Compound & Space group & System & experiment & Functional & Remark & Result \\
\hline
lead zirconate (PbZrO$_{3}$) & Amm2 & - & - & PBE & - & hole effective mass m$_{h}$* harmonically averaged over directions 0.611 m0 \\
8H-zinc sulfide & - & -1% isotropic strain within the (0001) plane & unstrained ZnS (phase not stated): hole mass 0.57 m_e (average weighted mass) & PBE & - & hole effective mass m$_{h}$* harmonically averaged over directions 0.421 m0; strain energy per atom 2.239 meV per atom; average in-plane normal stress (+ tensile, − compressive) -1.518 GPa \\
hafnium oxide (HfO$_{2}$) & P4$_{2}$/nmc & - & - & PBE & doubtful & hole effective mass m$_{h}$* harmonically averaged over directions 1.197 m0 \\
Hf$_{4}$Sn$_{2}$SiGeO$_{16}$ & Pmmm & [010] axis strained uniaxially by +1% & - & BLYP & - & hole effective mass m$_{h}$* harmonically averaged over directions 1.801 m0 \\
hafnium tetrachloride (HfCl$_{4}$) & P2/c & - & - & PBE+D3(BJ) & doubtful & hole effective mass m$_{h}$* harmonically averaged over directions 1.775 m0 \\
In$_{2}$Al$_{3}$P$_{3}$As$_{2}$ & R3m & - & - & PBEsol & - & hole effective mass m$_{h}$* harmonically averaged over directions 0.231 m0 \\
Ag$_{5}$SbS$_{4}$ & Cmc2$_{1}$ & +1% isotropic strain within the (010) plane & - & PBEsol & - & hole effective mass m$_{h}$* harmonically averaged over directions 2.156 m0; strain energy per atom 0.622 meV per atom; average in-plane normal stress (+ tensile, − compressive) 0.531 GPa \\
YNbO4 & Pmn21 & - & - & PBEsol & doubtful & hole effective mass m$_{h}$* harmonically averaged over directions 3.194 m0 \\
Na2MgSe2 & Ibam & -2.4% uniaxial strain along [001] & - & PBEsol & doubtful & hole effective mass m$_{h}$* harmonically averaged over directions 1.073 m0 \\
Rb$_{3}$As$_{5}$O$_{9}$ & P31m & at the lattice parameters of Cs$_{3}$As$_{5}$O$_{9}$ & - & r2SCAN & doubtful & hole effective mass m$_{h}$* harmonically averaged over directions 2.173 m0 \\
Ba$_{2}$H$_{3}$NO$_{6}$ & P-62m & at the lattice parameters of Sr$_{2}$H$_{3}$NO$_{6}$ & - & r2SCAN & - & hole effective mass m$_{h}$* harmonically averaged over directions 1.079 m0 \\
InAl$_{3}$P$_{2}$Sb$_{2}$ & R3m & - & - & PBEsol & - & hole effective mass m$_{h}$* harmonically averaged over directions 0.205 m0 \\
manganese titanate (MnTiO$_{3}$) & R3c & - & ordered moment 3.9 μB (for Mn, 2 K, neutron diffraction) & BLYP & - & hole effective mass m$_{h}$* harmonically averaged over directions 4.870 m0; maximum atom-resolved spin moment 4.262 μB \\
ScInAl$_{2}$O$_{6}$ & P-3m1 & - & - & TPSS & - & hole effective mass m$_{h}$* harmonically averaged over directions 1.562 m0 \\
LiInSi2O6 & Pmm2 & - & - & PBEsol & doubtful & hole effective mass m$_{h}$* harmonically averaged over directions 1.465 m0 \\
Zr$_{2}$N$_{2}$S & P-3m1 & -1.2% isotropic strain within the (11-20) plane & - & PBEsol & - & hole effective mass m$_{h}$* harmonically averaged over directions 0.409 m0; strain energy per atom 3.641 meV per atom; average in-plane normal stress (+ tensile, − compressive) -3.280 GPa \\
HAlO$_{2}$ & Pa-3 & - & - & r2SCAN & - & hole effective mass m$_{h}$* harmonically averaged over directions 1.135 m0 \\
Li$_{6}$NCl$_{3}$ & I4/m & at the lattice parameters of Li$_{6}$NBr$_{3}$ & - & PBEsol+D3(BJ) & - & hole effective mass m$_{h}$* harmonically averaged over directions 3.687 m0 \\
scheelite-type silver pertechnetate & I4$_{1}$/a & under uniaxial strain of +3% in the [001] direction, other dimensions fixed & - & PBEsol & - & hole effective mass m$_{h}$* harmonically averaged over directions 2.235 m0 \\
Pb₄SSeTe₂ & C2/m, No. 12 & -0.75% uniaxial strain along [100] & - & LDA & doubtful & hole effective mass m$_{h}$* harmonically averaged over directions 0.093 m0 \\
CaMnO2 & I41/amd & - & - & r2SCAN & doubtful & hole effective mass m$_{h}$* harmonically averaged over directions 1.365 m0 \\
Na2S & P42/mnm & - & - & r²SCAN+D3(BJ) & doubtful & hole effective mass m$_{h}$* harmonically averaged over directions 1.192 m0 \\
PbGe$_{3}$S$_{4}$ & Pm & at the lattice parameters of PbGe$_{3}$Se$_{4}$ & - & rev-vdW-DF2 & - & hole effective mass m$_{h}$* harmonically averaged over directions 1.018 m0 \\
Rb$_{4}$GaVF$_{12}$ & P-3m1 & [0001] axis strained uniaxially by -3% & - & PBEsol & doubtful & hole effective mass m$_{h}$* harmonically averaged over directions 6.666 m0 \\